At the MACE-MPA-0 (machine-learned potential) level, LiPr2S3H (Immm) shows a volume of 19 Å³ per atom.
At the PBEsol level, Au₃AgCu₂ (P4/mmm, #123) shows a computed band gap of 0.0 eV.
According to r2SCAN, cubic BaFeO₃ ((111) biaxial strain, ε = +2.4%) (remark: without LO-TO splitting) has a highest zone-center phonon of 434 cm⁻¹.
At the optB86b-vdW level, TiWB (Cmcm, #63) shows a formation energy of -0.6 eV per atom.
According to SevenNet-0 (machine-learned potential), YGaO2Te (P4mm) has a formation energy of -2.0 eV per atom.
At the PET-OMat-S (machine-learned potential) level, Cr₅NiPt₂N₂ (I4/mmm, #139) shows a bulk modulus of 148 GPa.
According to PET-OMAD-S (machine-learned potential), SrSnS2 (P21/m) has a bulk modulus of 46 GPa.
According to PBEsol, Cu3Au-type PtCu₃ ((001)-plane biaxial strain: +2.4%, cell clamped out of plane) has a density of states within about 0.2 eV of the Fermi level of 0.489 states/eV per atom, a mean Fermi velocity of 5.527 10⁵ m/s, an energy relative to the unstrained cell of 16.46 meV/atom and a mean in-plane stress, positive in tension of 8.761 GPa.
According to MS2, silver aluminum diselenide (P4₂/m, #84) has a computed smallest direct gap of 2.988 eV. In the lab, AgAlSe2 (I-42d) shows a band gap of 2.55 eV.
According to r2SCAN, Ti₂AuAgAl₂ (P6̄m2, #187) has a formation energy of -0.4 eV per atom.
According to HSE12+SOC, ordered Ta₂.₅Nb₀.₅Rh (P4̄m2, #115) has a density of states within about 0.2 eV of the Fermi level of 0.291 states/eV per atom.
At the HISS level, YPt₆Sb (P4/mmm, #123) shows a computed band gap of 0.0 eV.
According to PBEsol, Hf₂MoPt (Fm3̄m, #225) has a volume of 17 Å³ per atom.
At the GLLB-SC level, CdHg₂ZnS₄ (Cm, #8) (-0.5% uniaxial deformation along [100]) shows a computed band gap of 1.2 eV.
According to r2SCAN+rVV10, SnTi₂S₅Se (Cm, #8) has a volume of 21 Å³ per atom.
According to PBEsol, Be2AsN3 (Cmc21) has an electron effective mass of 0.54 electron masses.